| compound | symmetry | experiment | method | remark | result |
|---|---|---|---|---|---|
| tetragonal Hg<sub>3</sub>Zn<sub>2</sub>Te<sub>5</sub> | I-4m2, no. 119 | - | MACE-MPA-0 (machine-learned potential) | - | elastic tensor component C<sub>44</sub> 22.15 GPa; Poisson's ratio ν<sub>H</sub> in the Hill approximation 0.316; speed of sound (longitudinal, polycrystalline) 2.966 km s⁻¹; isotropic aggregate V<sub>S</sub> 1.538 km s⁻¹; Debye temperature from elastic wave velocities 158.2 K |
| tetragonal Ga<sub>5</sub>PAs<sub>2</sub>Sb<sub>2</sub> | I-4m2, no. 119 | - | SevenNet-0 (machine-learned potential) | - | elastic tensor component C<sub>44</sub> 21.69 GPa; Poisson's ratio ν<sub>H</sub> in the Hill approximation 0.328; Vickers hardness (empirical model) 2.917 GPa; speed of sound (longitudinal, polycrystalline) 3.861 km s⁻¹; isotropic aggregate V<sub>S</sub> 1.952 km s⁻¹; Debye temperature from elastic wave velocities 221.9 K |
| BaTlAs | P3m1 | - | PET-OMat-S (machine-learned potential) | - | elastic tensor component C<sub>44</sub> 18.65 GPa; Poisson's ratio ν<sub>H</sub> in the Hill approximation 0.284; speed of sound (longitudinal, polycrystalline) 2.639 km s⁻¹; isotropic aggregate V<sub>S</sub> 1.450 km s⁻¹; Debye temperature from elastic wave velocities 147.2 K |
| Be2SnSiAs4 | I-4 | - | GGA-PBEsol | - | elastic tensor component C<sub>44</sub> 59.37 GPa; Poisson's ratio ν<sub>H</sub> in the Hill approximation 0.230; speed of sound (longitudinal, polycrystalline) 5.409 km s⁻¹; isotropic aggregate V<sub>S</sub> 3.205 km s⁻¹; Debye temperature from elastic wave velocities 387.0 K; directional harmonic mean hole mass ⟨1/m<sub>h</sub>*⟩⁻¹ 0.183 mₑ |
| tetragonal BaInAlTe<sub>4</sub> | P4/nbm, no. 125 | - | SevenNet-l3i5 (machine-learned potential) | - | elastic tensor component C<sub>44</sub> 7.76 GPa; Poisson's ratio ν<sub>H</sub> in the Hill approximation 0.317; speed of sound (longitudinal, polycrystalline) 2.663 km s⁻¹; isotropic aggregate V<sub>S</sub> 1.379 km s⁻¹; Debye temperature from elastic wave velocities 135.9 K |
| rhombohedral Ni<sub>2</sub>CuAl<sub>5</sub> | R3m, no. 160 | - | EAM (force field) | doubtful: it relaxed to a cell whose proportions differ from the given one's by over 8% | elastic tensor component C<sub>44</sub> 31.81 GPa; Poisson's ratio ν<sub>H</sub> in the Hill approximation 0.326; speed of sound (longitudinal, polycrystalline) 5.320 km s⁻¹; isotropic aggregate V<sub>S</sub> 2.702 km s⁻¹; Debye temperature from elastic wave velocities 367.6 K |
| Sc2Zr2Ag | I4/mmm | - | SevenNet-l3i5 (machine-learned potential) | - | elastic tensor component C<sub>44</sub> 26.19 GPa; Poisson's ratio ν<sub>H</sub> in the Hill approximation 0.360; speed of sound (longitudinal, polycrystalline) 3.995 km s⁻¹; isotropic aggregate V<sub>S</sub> 1.871 km s⁻¹; Debye temperature from elastic wave velocities 222.5 K |
| rhombohedral CdBiO<sub>3</sub> | R3, no. 146 | - | HSE | - | elastic tensor component C<sub>44</sub> 30.46 GPa; Poisson's ratio ν<sub>H</sub> in the Hill approximation 0.352; speed of sound (longitudinal, polycrystalline) 4.389 km s⁻¹; isotropic aggregate V<sub>S</sub> 2.098 km s⁻¹; Debye temperature from elastic wave velocities 288.8 K |
| Sc4ZrCu5 | P4/mmm | - | MACE-MPA-0 (machine-learned potential) | - | elastic tensor component C<sub>44</sub> 47.05 GPa; Poisson's ratio ν<sub>H</sub> in the Hill approximation 0.291; speed of sound (longitudinal, polycrystalline) 4.972 km s⁻¹; isotropic aggregate V<sub>S</sub> 2.701 km s⁻¹; Debye temperature from elastic wave velocities 346.5 K |
| trigonal CsNa<sub>5</sub>Bi<sub>2</sub> | P3m1, no. 156 | - | r²SCAN | - | elastic tensor component C<sub>44</sub> 4.19 GPa; Poisson's ratio ν<sub>H</sub> in the Hill approximation 0.262; speed of sound (longitudinal, polycrystalline) 2.475 km s⁻¹; isotropic aggregate V<sub>S</sub> 1.405 km s⁻¹; Debye temperature from elastic wave velocities 139.0 K |
| trigonal MgLaNi<sub>2</sub>As<sub>2</sub> | P-3m1, no. 164 | - | SevenNet-l3i5 (machine-learned potential) | - | elastic tensor component C<sub>44</sub> 42.50 GPa; Poisson's ratio ν<sub>H</sub> in the Hill approximation 0.332; speed of sound (longitudinal, polycrystalline) 4.559 km s⁻¹; isotropic aggregate V<sub>S</sub> 2.289 km s⁻¹; Debye temperature from elastic wave velocities 294.1 K |
| rhombohedral Sc<sub>2</sub>O<sub>3</sub> | R-3c, no. 167 | Sc2O3 (Ia-3): Poisson's ratio = 0.288 (polycrystal, 99.8% dense, ultrasonic pulse-echo), longitudinal speed of sound = 8.8 km/s (at room temperature, by ultrasonic pulse-echo, on a polycrystal), transverse speed of sound = 4.8 km/s (at room temperature, by ultrasonic pulse-echo, on a polycrystal) | MACE-MPA-0 (machine-learned potential) | - | elastic tensor component C<sub>44</sub> 84.85 GPa; Poisson's ratio ν<sub>H</sub> in the Hill approximation 0.282; speed of sound (longitudinal, polycrystalline) 8.461 km s⁻¹; isotropic aggregate V<sub>S</sub> 4.662 km s⁻¹; Debye temperature from elastic wave velocities 676.5 K |